First-principles data

* AlAuZr in F-43m: HSE06 calculated E_g^dir 0.899 eV
* Ba₂LaNbO₆ in I4/m, uniaxially strained by -0.8% along [100]: HSE06 calculated E_g^dir 4.718 eV, strain energy 0.416 meV per atom, tension-positive uniaxial stress -1.033 GPa
* GeSi₁₃ in R3m: HSE06 electron effective mass 0.26 m₀
* CSe₂TaV in P3m1, +1.5% (11-20) biaxial strain: LDA (VWN) DOS within ~0.2 eV of E_F 0.235 states/eV per atom
* wurtzite InP in P63mc, -0.8% biaxial strain in the (11-20) plane: GFN1-xTB (tight binding) strain energy 1.265 meV per atom, mean biaxial stress (tension positive) -0.930 GPa
* AuCV₂ in R-3m: PBEsol Θ_D (elastic) 460.7 K
* Ba2SrS3 in P-3m1: r2SCAN reciprocal of the direction-averaged inverse hole effective mass 0.608 m₀, modulus of rigidity (Hill average) 28.26 GPa, Young's modulus (Voigt–Reuss–Hill average) 70.60 GPa, single-crystal elastic constant C11 81.51 GPa, single-crystal elastic constant C12 25.51 GPa
* chalcopyrite MgSiN2 in I-42d, at 10 GPa: WC mean atomic volume 10.1 Å³/atom
* Al₂GaInN₄ in P-42m, (001) in-plane biaxial strain of +2%, no out-of-plane cell relaxation: r2SCAN ⟨d_NN⟩ 1.970 Å, shortest bond length from In to its first coordination sphere 2.141 Å, distance from indium to the furthest atom in its first coordination sphere 2.141 Å
* AgEuMg₂ in Cmcm: PET-OMat-S (machine-learned potential) formation enthalpy -0.24 eV per atom
* Cd₃Se₂Te₃Zn₂ in R3m, -1.5% (0001) biaxial strain: PET-OMat-S (machine-learned potential) minimum optical phonon frequency ω_min at the Γ point (imaginary modes negative) 25.40 cm^-1
* B4P2AsSb in Amm2, at 10 GPa: HSE06 calculated E_g^dir 1.355 eV
* yttrium pentaphosphide in P2₁/m, uniaxially strained by -1.6% along [010]: MACE-MPA-0 (machine-learned potential) (remark: without LO-TO splitting) highest optical phonon frequency at Γ 372 cm^-1
* AgNaS in Cmme: PET-MAD-S 1.6+D3(BJ) (machine-learned potential) (remark: doubtful: it relaxed to a cell whose proportions differ from the given one's by over 8%) formation enthalpy -0.76 eV per atom
* Cd₂Se₃Zn in I-4m2, at a pressure of 1.5 GPa: HSE06 calculated energy gap 1.76 eV [experimental value: Cd2Se3Zn (alloy, P63mc) at ambient pressure: band gap 1.99 eV (295 K, photoluminescence)]
* Cd₂HgMgTe₄ in Pm, at a pressure of 4 GPa: HSE06 mean atomic volume 32.1 Å³/atom
* Rb2BeO2 in Ibam: r2SCANh calculated energy gap 3.62 eV
* BaCuP₃Si₂ in P2₁/m: MACE-MPA-0 (machine-learned potential) minimum optical phonon frequency ω_min at the Γ point (imaginary modes negative) 43.63 cm^-1
* Cu₂P₄Sr in I4/mmm: PET-MAD-S 1.6 (machine-learned potential) modulus of rigidity (Hill average) 40.16 GPa, Young's modulus (Voigt–Reuss–Hill average) 103.6 GPa, single-crystal elastic constant C11 145.8 GPa, single-crystal elastic constant C12 51.92 GPa, single-crystal elastic constant C13 56.39 GPa, single-crystal elastic constant C33 120.3 GPa
* Mo₂Ti in Cmmm: optB88-vdW DOS within ~0.2 eV of E_F 1.093 states/eV per atom
* Pd₂Tl₃ in P-3m1: LDA mean atomic volume 20.9 Å³/atom
* CdO₄Sc₂ in R3m: PBEsol (remark: doubtful: two programs disagree under PBEsol) reciprocal of the direction-averaged inverse hole effective mass 1.343 m₀
* P₂Rh₂Sr in P3₂21: PBEsol minimum optical phonon frequency ω_min at the Γ point (imaginary modes negative) 107.0 cm^-1
* Fe₂RuV₅ in Cmmm: r2SCAN (remark: doubtful: the cells may be in different spin or electronic states, so their differences needn't come from the stated change) ρ 7.554 g/cm³, ⟨d_NN⟩ 2.538 Å, lattice parameter along the a axis 5.960 Å, unit cell dimension b 8.295 Å, cell length c 4.156 Å, average distance d_avg from Ru to the 8 nearest atoms 2.561 Å
* Pd₂Ta in Immm, uniaxially strained by -1.5% along [001]: HSE06 mean atomic volume 15.4 Å³/atom [experimental value: unstrained Pd2Ta (Immm): volume 15.36 Å³/atom (diffraction)]
* MgO₂Zn in P4/mmm, at a pressure of 15 GPa: DD-r2SCANH calculated E_g^dir 6.605 eV [experimental value: MgO2Zn (alloy, P63mc): band gap 4.5 eV (film)]
* Au₂SnTe₃ in Cmc2₁: vdW-DF-cx DOS within ~0.4 eV of E_F 0.424 states/eV per atom
* Co₂Fe₃ in C2/m, +2.4% (001) biaxial strain: optB88-vdW net spin moment 2.25 μB/atom
* Ba2V3O9 in P21, +1.5% uniaxial strain along [001]: r2SCAN net spin moment 0.07 μB/atom
* La₂NiTe in R-3m: r2SCAN DOS within ~0.2 eV of E_F 0.563 states/eV per atom, Fermi velocity averaged over the Fermi surface 2.699 10⁵ m/s
* S₃SeZr₂ in Pm: rev-vdW-DF2 mean atomic volume 23.3 Å³/atom
* L10 InMg: HISS DOS within ~0.2 eV of E_F 0.310 states/eV per atom